Calculations on TaPt2 (space group Cmcm, orthorhombic) with r2SCAN+rVV10 yield an enthalpy of formation of -0.8 eV/atom.
With r²SCAN, we obtain for La6Pd13Cd4 (space group Im-3m, cubic) an enthalpy of formation of -0.8 eV/atom.
Calculations on BaYTe2 (space group R-3m, rhombohedral) with r2SCAN+rVV10 yield an enthalpy of formation of -1.8 eV/atom.
Calculations on Nb6GaTe (space group Pm-3, cubic) with PBEsol yield an enthalpy of formation of -0.2 eV/atom.
With r²SCAN, we obtain for MoBeGe (space group Cmcm, orthorhombic) an enthalpy of formation of -0.2 eV/atom.
Calculations on Th2PtC2 (space group I4/mmm) with r²SCAN yield an enthalpy of formation of -0.7 eV/atom.
Calculations on CuSe (space group F-43m, cubic) with PBEsol yield an enthalpy of formation of -0.1 eV/atom. As measured, CuSe (P63/mmc) has a formation enthalpy of -0.205 eV/atom (298 K).
Calculations on Ti4ON3 (space group R-3m, rhombohedral) with r²SCAN yield an enthalpy of formation of -2.1 eV/atom.
Calculations on SiO2 (space group P21/c, monoclinic) with r2SCAN+rVV10 yield an enthalpy of formation of -3.0 eV/atom. As measured, SiO2 (alpha quartz, P3121) has a formation enthalpy of -910.94 kJ/mol, or -3.1471 eV/atom.
With r2SCAN+rVV10, we obtain for BaBeSiO4 (space group P31c) an enthalpy of formation of -3.2 eV/atom.
Calculations on Li5Hg2Bi5 (space group P4mm, tetragonal) with PBE yield an enthalpy of formation of -0.3 eV/atom.
With r2SCAN+rVV10, we obtain for Cu6W5S10I6 (space group P1, triclinic) an enthalpy of formation of -0.6 eV/atom.
With r²SCAN, we obtain for BaRhH8 (space group Fm-3m, cubic) an enthalpy of formation of -0.2 eV/atom.
With r²SCAN, we obtain for NaCdP (space group Pnma) an enthalpy of formation of -0.5 eV/atom.
With r²SCAN, we obtain for Sr(IO3)2·H2O (space group C2/c, monoclinic) an enthalpy of formation of -1.1 eV/atom. Experiment gives Sr(IO3)2(H2O)1 (phase not stated) a formation enthalpy of -1310.4 kJ/mol (298 K).
With r²SCAN, we obtain for MgZrS2 (space group P63/mmc, hexagonal) an enthalpy of formation of -1.7 eV/atom.
Calculations on 2H-WSeS (space group P63mc) with rev-vdW-DF2 yield an enthalpy of formation of -0.7 eV/atom.
With LDA, we obtain for PbI2 (space group P-3m1, trigonal) an enthalpy of formation of -0.6 eV/atom. As measured, it has a formation enthalpy of -175.5 kJ/mol (standard enthalpy quoted from a thermochemical table).
Calculations on Zr2WGe2 (space group P4/mbm) with r²SCAN yield an enthalpy of formation of -0.6 eV/atom.
With r2SCAN+rVV10, we obtain for NaLi4InO4 (space group C2/m) an enthalpy of formation of -1.9 eV/atom.
With r2SCAN+rVV10, we obtain for KSnVO4 (space group P213, cubic) an enthalpy of formation of -2.1 eV/atom.
Calculations on NaSb3F10 (space group P63, hexagonal) with rev-vdW-DF2 yield an enthalpy of formation of -2.5 eV/atom.
Calculations on BeSnF4 (space group P21) with r²SCAN yield an enthalpy of formation of -2.9 eV/atom.
Calculations on InGa5B2O12 (space group P21/m, monoclinic) with r²SCAN yield an enthalpy of formation of -2.2 eV/atom.
Calculations on Sr6HgIn4 (space group P4/mmm, tetragonal) with PBE yield an enthalpy of formation of -0.4 eV/atom.
With r²SCAN, we obtain for 15R-ZnS an enthalpy of formation of -1.0 eV/atom. In the lab, ZnS (zinc blende, F-43m) shows a formation enthalpy of -203 kJ/mol, or -1.05 eV/atom (298 K).
Calculations on MgCl2 (space group I-42d) with r2SCAN+rVV10 yield an enthalpy of formation of -2.1 eV/atom. In experiments on MgCl2 (R-3m), the formation enthalpy is -641.7 kJ/mol, or -2.217 eV/atom (298 K, reviewed thermochemical data).
With r²SCAN, we obtain for Li8Ca3MgF16 (space group I4/mmm, tetragonal) an enthalpy of formation of -3.6 eV/atom.
With r2SCAN+rVV10, we obtain for La6Ge2I3Br4 (space group C2/m, monoclinic) an enthalpy of formation of -1.7 eV/atom.
Calculations on BaAu2TiS4 (space group I222) with r²SCAN yield an enthalpy of formation of -1.2 eV/atom.
Calculations on Rb6(TeO3)TeF2 (space group Cm, monoclinic) with r²SCAN yield an enthalpy of formation of -1.9 eV/atom.
With PBE, we obtain for YAl2Ge2 (space group P-3m1, trigonal) an enthalpy of formation of -0.4 eV/atom.